Simulation summary

compound  space group  system  method  remark  result  measured
coesite (SiO2)  C2/c  +1.6% biaxial strain in the (010) plane, other dimensions held  r²SCAN  -  mean electron mass 0.47 electron masses  SiO2 (amorphous): electron mass = 0.5 m_e (film, tunnelling effective mass, thermally grown thin oxide, Fowler-Nordheim tunnelling)
C3 Ge2 S3 Si1 Zn3  P31m  ordered P31m structure with 67% unlike-atom pairs  r²SCAN  -  lattice constant a 5.842 Å; lattice constant c 5.978 Å; density 4.715 g/cm³; mean distance to the nearest neighbour 2.054 Å  -
Ge4 Si7 Sn5  Pm  -  N12  doubtful: it includes the strain energy of another functional's geometry  energy of formation 0.17 eV per atom  -
SiTe (silicon monotelluride)  C2  uniaxial [100] strain of +0.5%  r2SCAN+D3(BJ)  -  calculated smallest direct gap 0.856 eV  -
Cd1 Se2 Sn1  P3m1  -  r2SCAN+rVV10  -  density 5.231 g/cm³; mean distance to the nearest neighbour 2.664 Å; lattice constant a 4.239 Å; lattice constant c 15.88 Å; mean distance from the Cd site to its 3 nearest neighbours 2.540 Å  -
YPt3B2  P6/mmm  -  BEEF-vdW  -  volume 14.4 Å³ per atom  -
2H-tantalum ditelluride  -  -  rVV10  -  energy of formation -0.24 eV per atom  -
Co1 Ru7 W2  P3m1  -  GGA-PBEsol  -  volume 13.5 Å³ per atom  -
Cl2 I1 Na1  P63/mmc  -  HSE  -  mean electron mass 0.58 electron masses  -
FeCu2Zn  P4/mmm  -  r²SCAN  doubtful: it includes the strain energy of another functional's geometry  energy of formation 0.17 eV per atom  -
LuSbO3  R3m  -  GGA-PBEsol  -  mean electronic relative permittivity 4.208; long-wavelength refractive index (mean over directions) 2.051; birefringence (extraordinary less ordinary index) -0.073  -
Co3 Pd1 Pt1  Imm2  -  EAM (force field)  without LO-TO splitting  top optical phonon 269 cm⁻¹  -
Cu1 In1 Sb1  F-43m  -  GGA-PBEsol  doubtful  mean Fermi velocity 9.789 10⁵ m/s  -
Ga4 Sc1 Ta2  I4/mmm  fixed ScV2Ga4 cell  GGA-PBEsol  -  elastic constant C33 388.4 GPa; elastic constant C44 111.2 GPa; Poisson's ratio (Hill average) 0.278; longitudinal speed of sound in a polycrystal 5.838 km/s; transverse speed of sound in a polycrystal 3.238 km/s; elastic Debye temperature 435.0 K  -
Al7 As2 Sb5  R3m  +2% equibiaxial strain in (0001), other strain components zero  TPSSh  -  calculated smallest direct gap 1.106 eV  -
Cl1 La1 O4 Sb2  P4/mmm  -  N12  -  lowest optical phonon at the zone centre (negative if imaginary) 38.15 cm⁻¹  -
Co1 Cr3  Pm-3n  -  PET-OMat-S (machine-learned potential)  -  shear modulus (Hill average) 104.8 GPa; Young's modulus (Hill average) 271.8 GPa; elastic constant C11 415.2 GPa; elastic constant C12 126.7 GPa; elastic constant C44 84.48 GPa; Poisson's ratio (Hill average) 0.297  -
Y6Bi5S  C2/m  -  PET-MAD-S 1.6 (machine-learned potential)  -  bulk modulus 53 GPa  -
NaCuIn2Se2Te2  C2  -  r²SCAN  -  energy of formation -0.63 eV per atom  -
SrO (strontium oxide)  P63/mmc  -  AM05  -  volume 20.1 Å³ per atom  SrO (Fm-3m): volume = 17.18 Å³/atom (diffraction)
ScBi (scandium bismuthide)  Pm-3m  -  WC  -  volume 24.7 Å³ per atom  -
Al1 Gd3 O1  P-4m2  -  GGA-PBEsol  -  net moment 0.00 μB per atom  -
Fe1 Mg1 Sc2  P4/mmm  +2% equibiaxial strain in (001)  HSE12  doubtful  energy relative to the unstrained cell 7.860 meV/atom  -
O8 Si2 Sn1 Zr1  I-4  -3% equibiaxial strain in (001)  r²SCAN  -  strain normal to the (001) plane 3.564 %  -
Cd1 Pb3 Se4  Amm2  -  evGW0@PBEsol  -  calculated band gap 0.78 eV  -
Cd1 Mg4 S6 Zn1  P2/m  pressurized to 4 GPa  r2SCAN+D4  -  volume 16.9 Å³ per atom  -
ZrPt2Si2  I4/mmm  -  r²SCAN  -  volume 16.1 Å³ per atom  -
Co7 Ta2  C2/m  -  LDA  -  calculated band gap 0.00 eV  -
HfInS2  R-3m  -  MACE-MPA-0 (machine-learned potential)  -  volume 26.5 Å³ per atom  -
Mo3Co3Cu  R3m  -  SevenNet-0 (machine-learned potential)  -  elastic constant C44 26.42 GPa; Poisson's ratio (Hill average) 0.435; longitudinal speed of sound in a polycrystal 4.662 km/s; transverse speed of sound in a polycrystal 1.585 km/s; elastic Debye temperature 225.8 K  -
Mo3 N5 W2  P-6m2  -  SCAN  -  calculated band gap 0.00 eV  -
Cu10AlIn  P-62m  -  r²SCAN  -  lattice constant a 4.509 Å; lattice constant c 8.502 Å; density 8.621 g/cm³; mean distance to the nearest neighbour 2.557 Å  -